DFT results

Calculations on La3TiAl2O9 in Cmmm with WC yield a magnetic moment of 0.1 Bohr magnetons per atom.
With DFT-r2SCAN, we obtain for rhombohedral In₃GaP₄ in R3m (remark: without LO-TO splitting) a highest optical phonon frequency at Γ of 364 1/cm.
Calculations on trigonal WSnS₄ in P3m1 with optB88-vdW yield a DOS within ~0.2 eV of E_F of 0.234 states/eV per atom.
With DFT-PBEsol, we obtain for orthorhombic In₂GaN₃ in Imm2 a formation energy per atom of -0.2 eV per atom.
Calculations on tetragonal VCd₂Ge in P4/mmm with DFT-PBE yield a DOS within ~0.2 eV of E_F of 0.936 states/eV per atom, a mean carrier speed at the Fermi energy of 3.319 10⁵ m/s, a spin polarization near the Fermi level of 60.09 % and a maximum atom-resolved spin moment of 2.076 μB.
With PBE+D3(BJ), we obtain for hexagonal PbZnTe₂ in P6̄m2 a hole effective mass (harmonic mean over directions) of 0.452 m_e.
With PET-OMat-S+D3(BJ) (machine-learned potential), we obtain for wurtzite CuCl in P63mc (remark: without LO-TO splitting) a highest optical phonon frequency at Γ of 277 1/cm. Measurements on CuCl (F-43m) find a highest zone-centre phonon of 173 cm⁻¹ (single crystal, 80 K, Raman).
Calculations on TaTiRe2 in P2/m (-1.5% biaxial strain in the (001) plane, other dimensions held) with DFT-PBE yield an average nearest-neighbor distance of 2.658 angstrom, a distance from titanium to the closest atom in its first coordination shell of 2.650 angstrom and a longest Ti bond length in the first coordination shell of 2.772 angstrom.